DFT results

| crystal | space group | case | method | remark | result | experiment |
|---|---|---|---|---|---|---|
| FeCs6Ge2O8 | P-1 | - | PBE+U | - | formation energy -1.93 eV/atom | - |
| HgAlO2 | R-3m | - | GGA-PBE | - | volume 12.2 Å³/atom | - |
| ZnSnSeTe | R3m | - | PET-OMAD-S (machine-learned potential) | - | bulk modulus 49 GPa | - |
| NbCsF6 | R-3 | uniaxial strain ∥ [0001]: -1.5% | GGA-PBEsol | - | mean electronic relative permittivity 2.242; long-wavelength refractive index (mean over directions) 1.497; birefringence (extraordinary less ordinary index) 0.027 | - |
| W2Nb2S7Se | Pm | uniaxial strain ∥ [100]: -1.2% | PBE+D3(BJ) | - | lattice constant a 5.558 Å; lattice constant b 3.250 Å; lattice constant c 12.06 Å; density 6.532 g/cm³; mean distance to the nearest neighbour 2.427 Å; shortest distance from Se to its first shell of neighbours 2.538 Å | - |
| spinel Ir2CuS4 | - | - | GGA-PBE | - | lattice constant a 9.931 Å; density 7.815 g/cm³; mean distance to the nearest neighbour 2.347 Å; shortest distance from S to its first shell of neighbours 2.333 Å; longest distance from S to its first shell of neighbours 2.382 Å | a = 9.847 Å (cubic spinel, diffraction), density = 7.84 g/cm³ (cuproiridisite) |
| TiSnTe4 | P2/m | - | DFT-LDA | doubtful: it includes the strain energy of another functional's geometry | formation energy -0.36 eV/atom | - |
| Hf3O | R-3c | - | r²SCAN | - | density of states at the Fermi level 0.234 states/eV per atom | - |